First-principles data

ordered InP0.375As0.625 [Pm], -2% biaxial strain in the (001) plane by PBEsol → energy relative to the unstrained cell 8.614 meV/atom, mean in-plane stress, positive in tension -2.582 GPa
Sn2GeTe3 [P-3m1] by PET-OMAD-S (machine-learned potential) → formation energy -0.23 eV per atom
In2SSe2 [P-3m1] by LDA (remark: without LO-TO splitting) → highest zone-center phonon frequency 225 cm⁻¹
In2GaAlAs2P2 [Pmm2] by PBE+D3(BJ) → theoretical smallest direct gap 1.084 eV
ordered Si0.75Ge0.25O2 [Pmmm] by r2SCAN+rVV10 (remark: doubtful: it includes the strain energy of another functional's geometry) → formation energy -2.71 eV per atom
ordered Sn0.25Ge0.75O [Cmmm] by PBE → theoretical band gap 0.00 eV
SnSiO4 [Cmmm], -4.5% biaxial strain in the (100) plane, other dimensions held by rigid-ion Morse (force field) → energy relative to the unstrained cell 82.39 meV/atom, mean in-plane stress, positive in tension -32.62 GPa
ordered MnP0.5As0.5 [Pmn21], +3% biaxial strain in the (001) plane by PBE (remark: doubtful: the average over energy may be far from the value at the Fermi level itself, and can even change the other way) → density of states within about 0.2 eV of the Fermi level 0.578 states/eV per atom
ordered Mg0.4Zn0.6Se [R3m] by LAK (remark: doubtful: it includes the strain energy of another functional's geometry) → formation energy -1.10 eV per atom
Ba2CaWO6 [I4/m] by PET-OMAD-S (machine-learned potential) → volume 14.6 Å³ per atom [experiment: volume = 14.81 Å³/atom (diffraction)]
Fe2CoNi [P-6m2] by r2SCAN → theoretical band gap 0.00 eV
LiAl3 [P63/mmc], on the lattice of LiZn3 by optB86b-vdW (remark: doubtful) → density of states within about 0.2 eV of the Fermi level 0.337 states/eV per atom
cuprous fluoride (CuF) [P63mc] by AM05 (remark: doubtful: it includes the strain energy of another functional's geometry) → formation energy -0.82 eV per atom
CoAg [P3m1], -0.5% biaxial strain in the (0001) plane by PBEsol → density of states within about 0.2 eV of the Fermi level 0.542 states/eV per atom, mean Fermi velocity 5.059 10⁵ m/s, spin polarisation near the Fermi level -45.23 %, largest spin moment on one atom 1.772 μB, energy relative to the unstrained cell 0.763 meV/atom, mean in-plane stress, positive in tension -1.702 GPa
Sn7ZnO8 [Pmm2], -1% biaxial strain in the (001) plane by PBE+D3(BJ) → hole mass (harmonic mean over directions) 1.809 m_e, energy relative to the unstrained cell 1.958 meV/atom, mean in-plane stress, positive in tension -1.630 GPa
Cr3Mn3Ir2 [P-6m2] by SevenNet-l3i5 (machine-learned potential) → lowest optical phonon at the zone centre (negative if imaginary) 48.80 cm⁻¹
Bi3AsSe3Te3, two-dimensional crystal by r2SCAN (remark: doubtful) → ionization potential 5.61 eV
La2MnCoSi2 [P-4m2], +1% biaxial strain in the (001) plane by PBE → net magnetic moment 0.10 μB per atom
In2V2O3S3 [C2] by PBE → net magnetic moment 0.39 μB per atom
B2 TiRh by vdW-DF-C09 → density of states within about 0.2 eV of the Fermi level 1.357 states/eV per atom, mean Fermi velocity 3.568 10⁵ m/s
PdNiGe [Pmn21] by PBEsol → lattice constant a 3.894 Å, lattice constant b 5.472 Å, lattice constant c 7.450 Å, density 9.947 g/cm³, mean distance to the nearest neighbour 2.437 Å [experiment: PdNiGe (PbFCl type, P4/nmm): density = 9.74 g/cm³ (X-ray density, X-ray diffraction)]
rock-salt strontium selenide by PBE+D3 (remark: without LO-TO splitting) → highest zone-center phonon frequency 134 cm⁻¹ [experiment: zone-centre TO phonon = 141 cm⁻¹]
Cd2HgSe3 [P3m1] by PBEsol+D3(BJ) → shear modulus (Hill average) 11.99 GPa, Young's modulus (Hill average) 33.82 GPa, elastic constant C11 87.68 GPa, elastic constant C12 57.12 GPa, elastic constant C13 49.39 GPa, elastic constant C33 83.93 GPa
In3Al2As4P [R3m] by MACE-MPA-0 (machine-learned potential) (remark: without LO-TO splitting) → highest zone-center phonon frequency 412 cm⁻¹